Computed values

| formula | symmetry | method | bandgap (r2SCAN, SOC included) [eV] | lab value |
|---|---|---|---|---|
| LaAsO3 | P21/c | r²SCAN + SOC | 3.96 | - |
| Al1 Ga1 Sb2 | R3m | r²SCAN + SOC | 0.50 | - |
| C₁₀H₈N₄I₄ | P1̄ | r²SCAN + SOC | 1.02 | - |
| Au1 O6 Y3 | P1̄ | r²SCAN + SOC | 2.32 | - |
| N4 Rb1 Tc1 Th1 | P2₁/m | r²SCAN + SOC | 2.32 | - |
| Cs1 K2 Rb3 Sb2 | P3m1 | r²SCAN + SOC | 0.56 | - |
| C₁₀H₉BrO₂ | P1̄ | r²SCAN + SOC | 2.14 | - |
| B2 Mg1 O6 Pb1 | R3̄ | r²SCAN + SOC | 2.53 | - |
| Br3 Li1 Na1 Tl1 | P2₁/m | r²SCAN + SOC | 3.76 | - |
| Cl4 K2 Pb1 | Pbam | r²SCAN + SOC | 3.22 | - |
| LaVO4 | P21/c | r²SCAN + SOC | 3.94 | optical gap = 3.4 eV (roughly, from a Tauc plot that assumes an indirect gap, at room temperature, by diffuse reflectance, on a polycrystal) |
| K2CaSnS4 | I-42m | r²SCAN + SOC | 2.99 | - |
| C₆H₂₂N₂O₆P₂ | P2₁/c | r²SCAN + SOC | 7.08 | - |
| AgAs2 | P21/c | r²SCAN + SOC | 0.56 | - |
| Ba3 I2 S4 | C2/c | r²SCAN + SOC | 2.49 | - |
| C₆H₁₈Cl₂N₂O₄ | P1 | r²SCAN + SOC | 5.39 | - |